Simulation summary

Task: estimate the r²SCAN+D3(BJ)-ATM result for monoclinic SbP4TaO10 [#7] (-1.5% equibiaxial strain in (010), other strain components zero).
Answer: theoretical direct band gap 1.863 eV

Q: What does LAK give for rhombohedral ScGaN2 [#166] (ε_biax = -1% in the (0001) plane)?
A: The theoretical direct band gap is 3.561 eV.

Task: estimate the rVV10 result for PtOSe [P3m1] (remark: doubtful: the gap is so narrow that the bands may be crossed or inverted).
Answer: theoretical direct band gap 0.777 eV

Q: What does DFT-PBEsol give for tetragonal Pb2TiSnO6 [#123]?
A: The theoretical direct band gap is 1.790 eV.

In experiments on BP (F-43m), the smallest direct gap is 4.25 eV (film, photo- and electroreflectance).
Task: estimate the DFT (LDA) result for cubic boron monophosphide (uniaxial [111] strain of -3%).
Answer: theoretical direct band gap 3.088 eV

Task: estimate the DFT (LDA) result for orthorhombic bismuth selenide chloride [#62] (cell parameters taken from BiSCl).
Answer: theoretical direct band gap 1.258 eV

Q: What does HSE06@PBE give for orthorhombic W2MoO9 [#65] (uniaxial [010] strain of +2.4%)?
A: The theoretical direct band gap is 2.533 eV.

Experiment gives BaSrTi2O6 (alloy, Pm-3m) a smallest direct gap of 3.96 eV (film, optical transmittance).
Q: What does GW (G0W0 from PBE) give for tetragonal BST 50/50 [#99] (ε_biax = +3% in the (001) plane)?
A: The theoretical direct band gap is 3.297 eV.

Task: estimate the GW (G0W0 from PBE) result for 2H-YCuO2 [#194].
Answer: theoretical direct band gap 3.768 eV

Task: estimate the DFT-PBEsol result for YSc6InN8 [C2/m] (at 6 GPa).
Answer: theoretical direct band gap 0.257 eV

Q: What does PBE+D4 give for rhombohedral lithium hexafluorophosphate [#148]?
A: The theoretical direct band gap is 7.723 eV.

Task: estimate the PBE0 result for tetragonal Sr2TiSnO6 [#123].
Answer: theoretical direct band gap 4.535 eV

Task: estimate the GFN1-xTB (tight binding) result for a nanosheet of tungsten(IV) sulfide (biaxial in-plane strain ε = +0.5%).
Answer: theoretical direct band gap 2.074 eV

In experiments on unstrained Ag2ZnGeS4 (tetragonal, I-42m), the band gap is 2.5 eV.
Task: estimate the HSE06@PBE result for tetragonal Ag2ZnGeS4 [#82] (+1.5% equibiaxial strain in (001), other strain components zero).
Answer: theoretical direct band gap 1.986 eV

Q: What does PBE0@PBE give for NaH2PO3Te [Cm]?
A: The theoretical direct band gap is 4.726 eV.

Task: estimate the DFT-PBEsol result for Ag2SnCl6 [Fm-3m] (on the lattice of K2SnCl6).
Answer: theoretical direct band gap 1.647 eV